Compound  Symmetry  System  Theory  Remark  Average volume per atom [Å^3/atom]  lab value
Ca2Al3GaTe8  Pm  -  PBEsol  -  30  -
orthorhombic FeCo₃Ni₂Zn₂N₂  Fmmm  -  PBEsol  -  10  -
MgBeHg2S4  I-42m  -  PBEsol  -  21  -
rhombohedral Rb₂K₂CdP₂  R3̄m  -  r2SCAN  -  38  -
K2NiF4-type Sr₂TiO₄  -  +1.5% equibiaxial strain in (110)  PET-OMAD-S (machine-learned potential)  -  14  unstrained Sr2TiO4 (I4/mmm): volume = 13.58 Å³/atom (diffraction)
La2OSeF2  R-3m  -  r2SCAN  -  19  -
trigonal Ba₂SrZn₂  P3̄m1  -  MACE-MPA-0 (machine-learned potential)  -  39  -
monoclinic AgPbBr₃  Pm  -1.2% equibiaxial strain in (001)  PBEsol  doubtful: two programs disagree under PBEsol  35  -
TaW3Mo4  Pmmm  +1.5% biaxial strain in the (100) plane  EAM (force field)  -  16  -
cubic Laves phase NbCr₂  -  -  HISS  -  13  volume = 14.13 Å³/atom (diffraction)
Cs2La2SSe3  P3m1  -0.75% biaxial strain in the (0001) plane  r2SCAN  -  35  -
orthorhombic TiSi₂C₃  Pmm2  -  r2SCAN  -  11  -
BaSrCaWO6  Cm  -  HISS+SOC  -  14  -
monoclinic Nb₂O₅  C2/m  uniaxially strained by -0.8% along [100]  PBEsol  -  18  unstrained Nb2O5 (C2/m): volume = 14.64 Å³/atom (diffraction)
tetragonal LiSr₂AuO₄  P4/mmm  -  r2SCAN  -  14  -
TaMoSiC3  P3m1  -  HISS  -  12  -